wurtzite InP (P63mc) by PET-OMAD-S (machine-learned potential) -> cell volume per atom 25.4 Å³/atom; vs expt.: InP (F-43m): volume = 25.27 Å³/atom (diffraction)